Mn2Fe(CN)6 (P-31m), sulfur in an interstitial position by r2SCAN → binding energy of a single interstitial S atom -1.61 eV, relaxation volume Ω_rel of an interstitial sulfur atom 14.0 Å^3, net cell magnetic moment change ΔM for one added S atom 0.00 Bohr magnetons
ordered TiTa0.5Nb0.5 (Fm-3m) by r2SCAN → magnetization M 0.00 Bohr magnetons per atom
Fe (Im-3m), NM calculation by r2SCAN → volume per atom 10.1 Å³/atom; vs lab value: Fe (Im-3m): volume 11.78 Å³/atom (diffraction)
zirconium indium nitride Zr4In2N (I4_1/amd) by r2SCAN → bulk modulus B 123 GPa
zinc tin bismuth arsenide ZnSnBiAs (R3m) by r2SCAN+rVV10 → volume per atom 29.6 Å³/atom
Cu3AsTe4 (I-42m) by r2SCAN → volume per atom 26.5 Å³/atom
strontium magnesium arsenide SrMg2As2 (P-3m1) by HSE06 → computed E_g (direct) 2.32 eV
intermetallic FeNi4Zn3 (P4/mmm) by r2SCAN → calculated density 8.75 g/cm³, decomposition energy ΔE_d (compound minus competing phases) 17 meV/atom, cohesive energy (E_coh) 3.66 eV/atom, electronic DOS g(E_F) 0.43 per eV per atom
hafnium tungsten nitride HfW23N48 (C222) by HSE06 → computed band-gap energy 0.00 eV
indium hafnium nitride In2Hf5N3 (R-3m), neutral nitrogen vacancy defect, μ_N at the N-rich limit by r2SCAN → E_f 3.76 eV
barium vanadium nitride Ba4VN4 (P-1) by r2SCANh → E_form -1.04 eV/atom
hafnium cadmium oxide Hf3Cd3O (Fd-3m) by r2SCAN+rVV10 → shear elastic modulus 65 GPa, modulus of elasticity 167 GPa
silver scandium selenide AgScSe2 (P3m1), (01-11) face by r2SCAN+rVV10 → surface energy γ 0.50 J/m^2
Ba3SrSb2O9 (P-1), (010) surface by r2SCAN → surface energy γ 0.98 J/m^2
palladium boride Pd7B3 (P6_3mc) by r2SCAN+rVV10 → magnetization M 0.00 Bohr magnetons per atom
ordered CdSiAs1.5P0.5 (C2) by r2SCAN → volume per atom 23.2 Å³/atom